Computed values

At the PET-OMat-S (machine-learned potential) level, CuAuBiSn2 [P3m1] shows an atomic volume of 25 Å3/atom.
According to PET-OMat-S (machine-learned potential), D019 Co<sub>3</sub>Mo (-0.5% biaxial strain parallel to (0001)) has an atomic volume of 11 Å3/atom. Measurements on unstrained Co3Mo (P63/mmc) find a volume of 11.69 Å³/atom (diffraction).
According to LDA, GeSnO<sub>2</sub>Cl<sub>2</sub> [P4mm] has an atomic volume of 16 Å3/atom.
According to rev-vdW-DF2, Mo<sub>4</sub>TaSe<sub>10</sub> [P1] (at 4.5 GPa) has an atomic volume of 19 Å3/atom.
According to r²SCAN+rVV10, Pt<sub>2</sub>SnHfS<sub>8</sub> [P2/m] (-2% biaxial strain parallel to (001)) has an atomic volume of 21 Å3/atom.
According to PET-MAD-S 1.6 (machine-learned potential), Hf4C2GeZn [P-6m2] has an atomic volume of 16 Å3/atom.
According to r2SCAN, alpha-Sn [Fd-3m] has an atomic volume of 35 Å3/atom. In the lab, it shows a volume of 34.19 Å³/atom (diffraction).
At the MACE-MPA-0 (machine-learned potential) level, RhCoCl<sub>6</sub> [R-3] shows an atomic volume of 20 Å3/atom.
According to PBEsol, Co<sub>2</sub>RhLiC [P4/mmm] has an atomic volume of 11 Å3/atom.
At the r2SCAN level, Cu<sub>2</sub>BaSiSe<sub>4</sub> [I222] (-0.8% [100] uniaxial strain) shows an atomic volume of 25 Å3/atom.
At the PET-OMat-S (machine-learned potential) level, Pt3PdFe4 [P4mm] shows an atomic volume of 14 Å3/atom.
According to r2SCAN, Pb5ZnS3Te3 [P3m1] has an atomic volume of 29 Å3/atom.